First-principles data

Formula, Space group, Case, experimental value, Functional, Remark, Result
Cs3Bi2, C2/c, +0.5% uniaxial strain along [100], "unstrained Cs3Bi2 (C2/c): volume 50.91 Å³/atom (293 K, diffraction)", MACE-MPA-0 (machine-learned potential), -, mean atomic volume 53.6 Å³ per atom
glaserite-type K3NaSe2O8, P-3m1, -, -, SCAN, doubtful, harmonic mean of the directional hole effective masses 5.472 m₀
NiCuZn2, Pmmm, -, -, PET-OMat-S (machine-learned potential), -, B0 129 GPa
CdMgCl4, C2/m, -, -, HSE06@PBE, -, calculated minimum vertical band gap 5.445 eV
Co2PI, P-6m2, with the lattice vectors of Fe2PI, -, PW91, -, magnetic moment 0.42 Bohr magnetons per atom
TeSe11, C2, -, -, HSE06@PBE, -, calculated minimum vertical band gap 0.893 eV
La2LuAlO6, C2/m, -1.2% uniaxial strain along [010], -, PBEsol, -, harmonic mean of the directional hole effective masses 1.305 m₀; elastic strain energy 1.333 meV atom⁻¹; σ_uniaxial (tensile > 0) -2.656 GPa
CsTlTiF6, P3m1, -2% axial strain in the [11-20] direction, -, PBEsol, doubtful, harmonic mean of the directional hole effective masses 2.587 m₀
GaAlN2, P3m1, -, -, LDA, -, mean atomic volume 10.9 Å³ per atom
TaTi2VSi4, Pmm2, external pressure of 12 GPa, -, optB88-vdW, -, DOS near EF (about ±0.2 eV) 0.559 states/eV per atom
ZrHfO4, P21/c, -, -, MACE-MPA-0+D3(BJ) (machine-learned potential), without LO-TO splitting, maximum zone-center phonon frequency (no LO-TO splitting) 752 1/cm
K2OsCl3Br3, Fmm2, -, -, PBEsol, -, DOS near EF (about ±0.2 eV) 0.527 states/eV per atom; spin polarization P close to the Fermi level -97.41 %; maximum site-projected spin moment 1.297 Bohr magnetons